Computed values

HSE06 predicts that Hg replacing Al (Hg(Al)) (site 2 of 3) in Al3B5P5As3 (P3m1) (site fraction 1/9) has a substitutional energy of 2.16 eV. MACE-MPA-0 (machine-learned potential) predicts that TaRuCo (P63/mmc) has an elastic stiffness constant C44 of 115.2 GPa, a Poisson's ratio (Voigt–Reuss–Hill average) of 0.319, a longitudinal wave velocity of the polycrystalline aggregate of 5.875 km/s, a polycrystalline shear wave velocity of 3.029 km/s and a Debye temperature derived from elastic moduli of 418.3 K. SCAN+rVV10 predicts that a (10-10)-oriented YbAuSb surface (P63mc) (4.0 Å slab) (remark: doubtful: it includes the strain energy of another functional's geometry) has a surface energy σ of 0.95 J/m². HSE06 predicts that a (11-20)-oriented AuAgCuIn surface (P3m1) (8.9 Å slab) has a calculated band gap of 0.00 eV. r²SCAN+SOC gives a neutral Al vacancy (4-fold site) in LaIr2CoAl4 (R-3m) (32-atom cell, from the pure elements) a ΔE_f of 2.65 eV. r2SCAN gives the (010) surface of Sc2S2Te (Immm) (7.6 Å film) an ionization potential (IP) of 5.59 eV. r²SCAN+SOC predicts that CaAgGa4 (C2/m) (remark: doubtful: it includes the strain energy of another functional's geometry) has an E_f of -0.26 eV atom⁻¹. r2SCAN predicts that a (001)-oriented ZrTi3Nb3 surface (P21/m) (14.6 Å slab) has a surface energy σ of 2.13 J/m². PBEsol gives NiAuSnSb (P3m1) a density of states within about 0.2 eV of the Fermi energy of 0.427 states/eV per atom, a mean Fermi velocity ⟨v_F⟩ of 7.288 10⁵ m/s, a modulus of rigidity (Hill average) of 38.12 GPa, a Young's modulus (Voigt–Reuss–Hill average) of 102.4 GPa, an elastic stiffness constant C11 of 156.7 GPa and an elastic stiffness constant C12 of 86.71 GPa. PBEsol predicts that Sn3SiGe2N8 (Cm) (remark: doubtful: two programs disagree under PBEsol) has an E_f of -0.08 eV atom⁻¹. r2SCAN predicts that a neutral Sc-on-Al antisite (Sc(Al)) (6-fold site) in Sc3NiAl5 (P31m) (27-atom supercell, referenced to the pure elements) has a ΔE_f of 1.39 eV. r2SCAN gives a (11-20)-oriented BaSbAs surface (P3m1) (14.4 Å slab) a density of states within about 0.2 eV of the Fermi energy of 0.435 states/eV per atom. HSE06 gives a (010)-oriented Cs2Cd2SnTe4 surface (C2/m) (4.6 Å slab) a mean nearest-neighbour (NN) spacing of 2.971 angstrom, a distance between the top and bottom atomic planes of the slab of 2.695 angstrom and a shortest interatomic distance of 2.704 angstrom. r2SCAN predicts that Cl replacing Te (Cl(Te)) in Pd2AgTe4 (I41/amd) (site fraction 1/16) has a lattice parameter a of 8.107 angstrom, a lattice parameter c of 11.39 angstrom, an avg. dopant–NN distance (4 neighbors) of 2.791 angstrom and a lattice volume change on a per-atom basis of -0.749 %. vdW-DF3-opt1 gives TaPt2S5Te (Cm) a density of states within about 0.4 eV of the Fermi energy of 0.285 states/eV per atom. HSE06 gives the (100) surface of Cd2OSe (Pnma) (15.0 Å film) an ionization potential (IP) of 5.31 eV. r²SCAN+SOC gives the (100) surface of BaSr2Zn4 (Immm) (6.6 Å film) (remark: doubtful: it includes the strain energy of another functional's geometry) a surface energy σ of 0.60 J/m². r²SCAN+SOC gives a (100)-oriented ZrPS surface (P4/nmm) (8.9 Å slab) a surface energy σ of 1.17 J/m². r2SCAN gives a (010)-oriented Cu3Nb2O8 surface (P-1) (14.4 Å slab) (remark: not the ground state) a mean nearest-neighbour (NN) spacing of 1.870 angstrom, a distance between the top and bottom atomic planes of the slab of 13.38 angstrom and a shortest interatomic distance of 1.779 angstrom. PET-OMAD-S (machine-learned potential) predicts that RbIrTe2 (R-3m) has an E_f of -0.46 eV atom⁻¹. PBEsol predicts that Br substituting for O in rhombohedral LaAlO3 (R-3c) (1 in 24) has a calculated largest eigenvalue gap in the neighborhood of the Fermi level of 2.656 eV and a calculated highest occupied to lowest unoccupied eigenvalue gap of 0.000 eV. In experiments on undoped LaAlO3 (R-3c), the band gap is 5.6 eV (single crystal, optical measurement). HSEsol gives a (001)-oriented ZrPtGe surface (Pnma) (7.7 Å slab) a calculated band gap of 0.00 eV. HSE06 gives the (11-20) face of potassium hexafluoroiridate(V) (R-3m) (11.4 Å slab) a largest local magnetic moment (spin contribution) of 1.112 Bohr magnetons. PBEsol gives a (010)-oriented CoPt6Ni5 surface (Cmmm) (17.1 Å slab) a calculated band gap of 0.00 eV.